Simulation summary

| formula | space group | case | theory | remark | result | lab value |
|---|---|---|---|---|---|---|
| CoPtNi3Al3 | Amm2 | - | BEEF-vdW | - | density of states within about 0.2 eV of the Fermi energy 0.617 states/eV per atom | - |
| Ta3Ru4Zn | R-3m | - | r2SCAN+SOC | - | density of states within about 0.2 eV of the Fermi energy 0.530 states/eV per atom | - |
| Hf2PdSi2 | P4/mbm | - | BEEF-vdW | - | density of states within about 0.2 eV of the Fermi energy 0.346 states/eV per atom | - |
| YWO4 | Cmmm | biaxially strained by +3% in the (010) plane | DFT-LDA | - | density of states within about 0.2 eV of the Fermi energy 0.411 states/eV per atom; strain energy 37.01 meV/atom; mean in-plane normal stress in the tension-positive convention 14.98 GPa | - |
| NbAg2 | P6/mmm | - | WC | - | density of states within about 0.2 eV of the Fermi energy 0.300 states/eV per atom; average Fermi velocity 5.312 10⁵ m/s | - |
| MnB4 | Pnnm | +1.5% uniaxial strain along [001], other dimensions held | GGA-PBEsol | - | density of states within about 0.2 eV of the Fermi energy 0.174 states/eV per atom; spin polarization P close to the Fermi level -25.12 %; largest atomic spin magnetic moment 0.571 Bohr magnetons; strain energy 2.378 meV/atom; uniaxial normal stress (compression negative) 7.406 GPa | - |
| Fe2PtNiN | P4/mmm | under 15 GPa pressure | v2-sregTM | - | density of states within about 0.2 eV of the Fermi energy 0.675 states/eV per atom; spin polarization P close to the Fermi level -63.40 %; largest atomic spin magnetic moment 2.573 Bohr magnetons | - |
| CoGe2 | C2/m | - | optB86b-vdW | - | density of states within about 0.2 eV of the Fermi energy 0.469 states/eV per atom | - |
| HfPdCo | I4mm | - | r2SCAN+rVV10 | - | density of states within about 0.2 eV of the Fermi energy 0.589 states/eV per atom; average Fermi velocity 3.131 10⁵ m/s; spin polarization P close to the Fermi level -13.73 %; largest atomic spin magnetic moment 1.594 Bohr magnetons | - |
| TaSn2SSe5 | P3m1 | - | DFT-LDA | - | density of states within about 0.2 eV of the Fermi energy 0.283 states/eV per atom | - |
| Co5CuP | P4/mmm | - | PBEsol+SOC | - | density of states within about 0.2 eV of the Fermi energy 1.433 states/eV per atom; largest atomic spin magnetic moment 1.716 Bohr magnetons; magnitude of the largest atomic orbital magnetic moment 0.081 Bohr magnetons | - |
| Zr6RuC | P-1 | - | HSE | - | density of states within about 0.2 eV of the Fermi energy 0.431 states/eV per atom | - |
| TiSe2 | R-3m | - | DFT-LDA | - | density of states within about 0.2 eV of the Fermi energy 0.334 states/eV per atom | - |
| A15 Nb3Pt | Pm-3n | biaxially strained by -1% in the (110) plane | vdW-DF3-opt2 | - | density of states within about 0.2 eV of the Fermi energy 1.287 states/eV per atom | - |
| NaCuPS4 | I-4 | in the AgCuPS4 lattice | r²SCAN | doubtful: a control may not isolate what it is meant to, or may not be quite as described | density of states within about 0.2 eV of the Fermi energy 0.915 states/eV per atom | - |
| infinite-layer LaNiO2 | - | under 5 GPa pressure | LAK | - | density of states within about 0.2 eV of the Fermi energy 0.117 states/eV per atom; spin polarization P close to the Fermi level 58.96 %; largest atomic spin magnetic moment 1.013 Bohr magnetons | - |
| Nb3W5 | Im-3m | -3.6% (001) biaxial strain, out-of-plane dimension fixed | r2SCAN+SOC | - | density of states within about 0.2 eV of the Fermi energy 0.413 states/eV per atom | - |
| MgC12 | - | nanosheet | DFT-LDA | - | density of states within about 0.2 eV of the Fermi energy 0.140 states/eV per atom | - |
| ScAgGa | P-6m2 | - | r²SCAN | - | density of states within about 0.2 eV of the Fermi energy 0.673 states/eV per atom; average Fermi velocity 4.453 10⁵ m/s | - |
| CrIr3 | Pm-3m | uniaxially strained by +0.75% along [111] | WC | - | density of states within about 0.2 eV of the Fermi energy 0.733 states/eV per atom; average Fermi velocity 5.649 10⁵ m/s; spin polarization P close to the Fermi level 40.30 %; largest atomic spin magnetic moment 1.652 Bohr magnetons | - |
| SrPd2SnP | I4mm | biaxially strained by -1.2% in the (001) plane | DFT-LDA | - | density of states within about 0.2 eV of the Fermi energy 0.477 states/eV per atom | - |
| Cu2Se3 | Cmcm | biaxially strained by +2.4% in the (010) plane | DFT-LDA | - | density of states within about 0.2 eV of the Fermi energy 0.494 states/eV per atom | - |
| Au5Ag | P-62m | - | DFT-LDA | - | density of states within about 0.2 eV of the Fermi energy 0.295 states/eV per atom | - |
| Mn3Al4 | Immm | - | GGA-PBEsol | - | density of states within about 0.2 eV of the Fermi energy 0.721 states/eV per atom; spin polarization P close to the Fermi level -38.22 %; largest atomic spin magnetic moment 2.473 Bohr magnetons | - |
| α-NbPd3 | - | biaxially strained by -1.2% in the (001) plane | SCAN | - | density of states within about 0.2 eV of the Fermi energy 0.426 states/eV per atom; average Fermi velocity 4.895 10⁵ m/s; strain energy 4.566 meV/atom; mean in-plane normal stress in the tension-positive convention -4.085 GPa | - |
| ZrMo2SiC4 | P3m1 | - | LAK | - | density of states within about 0.2 eV of the Fermi energy 0.311 states/eV per atom | - |
| Hf3Sn | P6_3/mmc | - | GGA-PBEsol | - | density of states within about 0.2 eV of the Fermi energy 0.736 states/eV per atom | - |
| MnGe | P213 | spins up-up-down-down | rMGGAC | - | density of states within about 0.2 eV of the Fermi energy 0.598 states/eV per atom; largest atomic spin magnetic moment 2.824 Bohr magnetons | MnGe (B20, P213): ordered moment = 1.81 μB (for Mn, neutron powder diffraction) |
| WPt5 | P4/mmm | under 5 GPa pressure | GGA-PBEsol | - | density of states within about 0.2 eV of the Fermi energy 1.169 states/eV per atom | - |
| rock-salt TaC | Fm-3m | +0.8% uniaxial strain along [110] | BLYP | - | density of states within about 0.2 eV of the Fermi energy 0.336 states/eV per atom; average Fermi velocity 9.031 10⁵ m/s; strain energy 1.060 meV/atom; uniaxial normal stress (compression negative) 3.756 GPa | - |
| Ca2Co2CuO5 | Amm2 | biaxially strained by +2% in the (001) plane | GGA-PBEsol | doubtful | density of states within about 0.2 eV of the Fermi energy 0.698 states/eV per atom; spin polarization P close to the Fermi level -57.22 % | - |
| Zr2Ta2NbCo | C2/m | +2% uniaxial strain along [001] | DFT-LDA | - | density of states within about 0.2 eV of the Fermi energy 0.814 states/eV per atom | - |